When Li2MgPd2 (space group #139) is calculated with r2SCAN meta-GGA, the density is 5.65 g/cm³, the energy relative to competing phases is 5 meV per atom, the atomisation energy per atom is 3.10 eV/atom and the N(E_F) is 0.23 per eV per atom.

Experimentally, PbO (P4/nmm) has a density of 9.13 g/cm³ (α) and a cohesive energy of 3.4214 eV per atom (red, 0 K). When alpha-PbO is calculated with r2SCAN+rVV10, the density is 9.34 g/cm³, the energy relative to competing phases is -197 meV per atom and the atomisation energy per atom is 4.25 eV/atom.

When AuSbP2 (space group #122) is calculated with r2SCAN meta-GGA, the magnetic moment is 0.00 Bohr magnetons per atom.

When Sc24GeTe11S24 (space group Pmmm) is calculated with HSEsol, the theoretical E_g is 0.55 eV.

When CsThCo4Ge4 (space group #123) is calculated with r2SCAN meta-GGA, the E_form is -0.26 eV/atom.

We ran r2SCANh on NiAl6TiO12 (space group #148) (remark: the magnetic order is undecided) and found that its largest atom-resolved magnetic moment is 1.67 μB, its magnetisation μ_0M is 0.00 T and its energy of the lowest non-ferromagnetic order relative to the ferromagnetic state is -1 meV per magnetic atom.

As measured, Al4SiC4 (hexagonal wurtzite-type Al4SiC4, P63mc) has a band gap of 2.5 eV (phase modulated spectroscopic ellipsometry). When Al4SiC4 (space group #121) is calculated with HSE06 with spin-orbit coupling, the theoretical E_g is 2.09 eV.

We ran r2SCAN meta-GGA on YZr5N8 (space group #82) and found that its E_form is -1.63 eV/atom.

When Sc3Zr6C8 (space group #162) is calculated with r2SCAN meta-GGA, the elastic shear modulus is 133 GPa and the Young's modulus (Y) is 316 GPa.

We ran r2SCAN+rVV10 on Cd3Zn (space group #194) (face: (0 0 1)) (remark: with most of the surface rearranged) and found that its area fraction of {0001} facets in the Wulff shape is 33 %.

We ran r2SCAN+rVV10 on the (10-13) surface of SnCl2 (space group P-3m1) (remark: perhaps lowered by a distortion) and found that its γ_surf is 0.07 J m⁻².

When the (01-15) surface of Rh2O3 (space group R-3c) is calculated with r2SCAN+rVV10, the γ_surf is 2.28 J m⁻².

When Ni3Ga3Ge2 (space group #160) is calculated with r2SCAN meta-GGA, the density is 7.77 g/cm³, the atomisation energy per atom is 4.07 eV/atom and the N(E_F) is 0.268 per eV per atom.

When BiSb3O6 (space group #2) is calculated with r2SCAN meta-GGA, the elastic shear modulus is 25 GPa and the Young's modulus (Y) is 57 GPa.

We ran r2SCAN+U on Rb6Fe6SnSi17O48 (space group P1) and found that its E_form is -2.71 eV/atom.

We ran r2SCAN+rVV10 on KIrGe (space group #129) and found that its E_form is -0.04 eV/atom.